Simulation summary

DFT (r2SCAN) gives the (0001) surface of Ca2Mg4Zn (R-3m) (7.4 Å film) a theoretical bandgap energy of 0.00 eV.
DFT (PBEsol) gives TiCuSn4 (P4/mcc, no. 124) (remark: without LO-TO splitting) a top zone-centre optical mode of 280 1/cm.
r2SCAN+rVV10 predicts that a TiCo(001) slab (Cmcm, no. 63) (6.0 Å thick film) has a surface energy of 2.76 J m⁻².
DFT (PBEsol) gives Zr2NbAg (P4/mmm, no. 123) a bulk elastic modulus of 119 GPa.
HSEsol predicts that Pt2Sn (I4/mmm, no. 139) has a theoretical bandgap energy of 0.00 eV.
DFT (PBEsol) gives a Cs5CuBi2(11-20) slab (R-3m, no. 166) (12.9 Å thick film) an ionization potential (IP) of 2.13 eV.
HSEsol predicts that substitutional Te on the I site (site 1 of 2) in CsCrI3 (Pbcn, no. 60) (on 1 of 24 sublattice sites) has a cell spin magnetic moment of 31 Bohr magnetons and a maximum atom-resolved spin moment of 3.816 Bohr magnetons.
PET-OMAD-S (machine-learned potential) gives Hf4ZrC2N3 (C2/m, no. 12) a bulk elastic modulus of 242 GPa.
PET-OMat-S (machine-learned potential) gives substitutional Cd on the Zn site (site 1 of 4) in Ir2AgZn9 (P4/mmm, no. 123) (on 1 of 36 sublattice sites) an energy of substitution of 0.23 eV.
DSH gives a neutral vacant O site (site 5 of 7) in MgCd2Zn4O7 (Cm, no. 8) (periodic cell with 42 atoms) a theoretical largest gap near E_F of 2.179 eV and a theoretical electronic gap between occupied and empty levels of 2.179 eV.
hybrid DFT (HSE06) gives a neutral Cu antisite on the In site in La3Pd2CuIn3 (P31m, no. 157) (periodic cell with 27 atoms) an electronic DOS in a window of about ±0.4 eV centered on the Fermi energy of 0.504 states/eV per atom.
hybrid DFT (HSE06) predicts that Ba3La3AsP2Se3 (Cm, no. 8) has a Voigt–Reuss–Hill shear modulus of 32.04 GPa, a Young's modulus E in the Hill approximation of 79.89 GPa, a mixing energy relative to BaLaPSe and BaLaAsSe in the R3m structure of 0.700 meV/atom, a Hill-averaged Poisson ratio of 0.247, a longitudinal wave speed c_L in a polycrystal of 4.293 km/s and a S-wave velocity of the polycrystalline material of 2.490 km/s.
DFT (PBEsol) gives Fe substituting for Pt in PtCu3 (Pm-3m) (25% Fe) an electronic DOS in a window of about ±0.4 eV centered on the Fermi energy of 0.543 states/eV per atom, a spin polarization near the Fermi level of -41.48 %, a cell spin magnetic moment of 3.202 Bohr magnetons and a maximum atom-resolved spin moment of 2.885 Bohr magnetons.
DFT (PBEsol) gives OsTlO3 (R-3) a C44 of 13.85 GPa, a Hill-averaged Poisson ratio of 0.283, a longitudinal wave speed c_L in a polycrystal of 2.645 km/s, a S-wave velocity of the polycrystalline material of 1.454 km/s and a Debye temperature Θ_D from the average sound velocity of 190.0 K.
DFT (r2SCAN) gives K2NaGa3Te6 (C2/m, no. 12) a cell volume per atom of 30.1 Å³ per atom.
DFT (r2SCAN) predicts that CaZnHf2N4 (Cmcm, no. 63) has a unit cell dimension a of 3.262 Å, a b of 10.86 Å and a length of lattice vector c of 11.29 Å.
MGGAC gives a VWMo2Si8(010) slab (Cmm2, no. 35) (11.7 Å thick film) a work function Φ of 4.73 eV.
DFT (PBEsol) predicts that Na5NpO6 (C2/m, no. 12) has a unit cell dimension a of 5.800 Å, a b of 9.959 Å and a length of lattice vector c of 5.730 Å. When Na5NpO6 (C2/m) is measured, a = 5.829, b = 9.996, c = 5.758 Å (298 K, powder X-ray diffraction, on the paper's own axes).
optB86b-vdW gives Ir2In3 (P-3m1, no. 164) an electronic DOS in a window of about ±0.2 eV centered on the Fermi energy of 0.612 states/eV per atom.
DFT (PBEsol) predicts that Ba4SbTe2Cl (I4/mmm, no. 139) has a theoretical bandgap energy of 0.45 eV.
hybrid DFT (HSE06) gives ordered ZrSe0.75S0.25 (I4mm, no. 107) a theoretical bandgap energy of 0.00 eV.
hybrid DFT (HSE06) gives a neutral Cu vacancy (site 3 of 3) in RuCu3Al6 (P3m1) (30-atom cell, from the pure elements) (remark: doubtful: it includes the strain energy of another functional's geometry) a defect formation enthalpy ΔH_f of 1.42 eV.
hybrid DFT (HSE06) predicts that substitutional Ta on the Al site in B8 AlAs (on 1 of 18 sublattice sites) has an electronic DOS in a window of about ±0.4 eV centered on the Fermi energy of 0.171 states/eV per atom.
DFT (r2SCAN) predicts that substitutional Mg on the In site (next to 4 P) in In5Ga3P6Sb2 (Fmm2, no. 42) (on 1 of 10 sublattice sites) (remark: doubtful) has an energy of substitution of -0.14 eV.